Co3Ni2Cu (P3m1, no. 156) / RPA@PBEsol (remark: doubtful: it includes the strain energy of another functional's geometry) / E_form -0.01 eV/atom
Ta5Fe (Cmmm, no. 65), without spin polarization / r2SCAN / DOS within ~0.4 eV of EF 0.887 states/eV per atom / total energy with respect to the ferromagnetically initialised solution 143.6 meV per Fe atom
In2S3 (R-3c, no. 167), [11-20], [1-100] shear strain component = +5.4% / PBEsol / mh* (harmonic average over directions) 0.621 m₀ / elastic strain energy 5.293 meV per atom / tangential stress 1.427 GPa
AgC2N3 (Cmcm, no. 63), uniaxial [001] strain of +2%, laterally clamped / r2SCAN / effective mass of electrons 0.44 m₀
Sr2MnNbO6 (Fm-3m, no. 225), initial symmetry I4/mmm / r2SCAN / mass per unit volume 5.573 g cm⁻³ / mean nearest-neighbour distance 2.143 angstrom / lattice parameter a 7.934 angstrom / minimum distance from Nb to any other atom 1.976 angstrom
Cd2Zn2SSe3 (P3m1) / PET-OMAD-S (machine-learned potential) (remark: without LO-TO splitting) / highest phonon wavenumber at q = 0 (without LO–TO splitting) 308 cm-1
delafossite ScCuO2 (R-3m, no. 166), under biaxial strain of +4.5% in the (0001) plane / QSGW / calculated Eg (direct) 4.908 eV; vs experimental value: unstrained ScCuO2 (3-layer polytype, R-3m): optical gap = 3.88 eV (powder, UV-vis absorption spectra)
ZrCoZn5 (P4/mmm) / r2SCAN / lattice parameter a 4.182 angstrom / c-axis length 6.239 angstrom / mass per unit volume 7.259 g cm⁻³ / mean nearest-neighbour distance 2.542 angstrom / minimum first-shell coordination distance d_min of Co 2.438 angstrom / d_max from Co to its first coordination shell 2.438 angstrom
Zn2Si2SbPAs2 (C2, no. 5) / PET-OMAD-S (machine-learned potential) / E_form -0.13 eV/atom
CsCl-type LiBr / PET-OMAD-S (machine-learned potential) / E − EWZ 253.4 meV per atom
CuNi5Zn2 (I4/mmm, no. 139) / r2SCAN / volume per atom 11.1 Å³/atom
SO2 (Aea2, no. 41), under uniaxial strain of -1% in the [010] direction / r²SCAN+D3(BJ) / effective mass of electrons 2.36 m₀
Sc2CuAl3 (P3m1, no. 156), same cell size and shape as Sc2CuGa3 / HSE06 / B0 100 GPa
ScFeC2 (Amm2, no. 38), under biaxial strain of +0.8% in the (001) plane / HSE06 / DOS within ~0.2 eV of EF 0.261 states/eV per atom / spin polarization near the Fermi level -44.84 % / largest single-site spin moment (m_max) 2.085 μB
SiBr4 (I-43m) / LDA / calculated energy band gap 4.06 eV
Y3Ga2SnGe (Cm, no. 8) / mBEEF / DOS within ~0.2 eV of EF 0.560 states/eV per atom